DFT results

hexagonal TaW$_3$Se$_8$ (P$\bar{6}$m2, no. 187), biaxially strained by +1.6% in the (0001) plane, cell otherwise fixed
functional: r2SCAN+rVV10
density of states N(E) averaged over approximately E$_F$ ± 0.4 eV: 0.197 states/eV per atom

orthorhombic PbHg$_2$Zn$_3$Se$_6$ (Pmm2, no. 25), with the lattice vectors of CdHg$_2$Zn$_3$Se$_6$
functional: r2SCAN meta-GGA
E$_{onset}$ (α = 10 μm⁻¹): 2.123 eV
589 nm reflectivity: 29.77 %
n(589 nm): 3.337
k (589 nm): 0.444
n(193 nm): 1.900
k (193 nm): 1.841

rhombohedral Kr (R$\bar{3}$m, no. 166)
functional: HSE06+D3
theoretical minimum direct band gap: 8.647 eV
median energy of optical excitations: 14.32 eV
structural energy difference ΔE relative to the hcp phase: -0.09 meV per atom
lab value: Kr (solid, Fm-3m): band gap = 11.7 eV

triclinic C$_{14}$H$_{22}$Cl$_2$Cu$_2$N$_4$O$_2$ (P$\bar{1}$, no. 2), under 4 GPa pressure
functional: HSE06+D3(BJ)
theoretical electronic band gap: 1.5 eV

orthorhombic CaPtO$_3$ (Cmcm, no. 63)
functional: r2SCAN meta-GGA
B$_0$: 170 GPa

monoclinic Ag$_3$Cl$_5$ (C2/m, no. 12), +3% [010] uniaxial strain
functional: TPSS
theoretical electronic band gap: 0.0 eV

hexagonal LaPt$_2$Ga (P6$_3$/mmc, no. 194)
functional: DFT (PBEsol)
ΔE$_f$: -1.0 eV/atom

tetragonal NiGe$_2$SeTe$_2$ (I4/mmm, no. 139)
functional: DFT (PBEsol)
remark: not the ground state; doubtful
average volume per atom: 22 Å³/atom

tetragonal InAu$_2$Sb (P4/mmm, no. 123)
functional: DFT-LDA
density of states N(E) averaged over approximately E$_F$ ± 0.2 eV: 0.394 states/eV per atom
mean carrier speed at the Fermi energy: 10.68 10⁵ m/s

trigonal RbMgIrCl$_6$ (P312, no. 149)
functional: SCAN+rVV10
remark: doubtful
electron effective mass: 4.63 m_e

UCoGa (P-62m), +0.8% biaxial strain in the (0001) plane
functional: DFT (PBEsol)
unit cell dimension a: 6.483 Å
length of lattice vector c: 3.922 Å
ρ: 12.79 g/cm3
mean nearest-neighbour distance: 2.588 Å
distance from uranium to the closest atom in its first coordination shell: 2.754 Å
largest U–ligand distance in the first coordination shell: 3.350 Å
lab value: unstrained UCoGa (Fe2P type, P-62m): a = 6.692 Å (298 K); unstrained UCoGa (P-62m): density = 11.96 g/cm³ (300 K)

hexagonal SiS$_2$ (P6$_3$22, no. 182)
functional: rVV10
ΔE$_f$: -0.4 eV/atom
lab value: SiS2 (Ibam): formation enthalpy = -250 kJ/mol, or -0.88 eV/atom (298 K, thermochemical tables)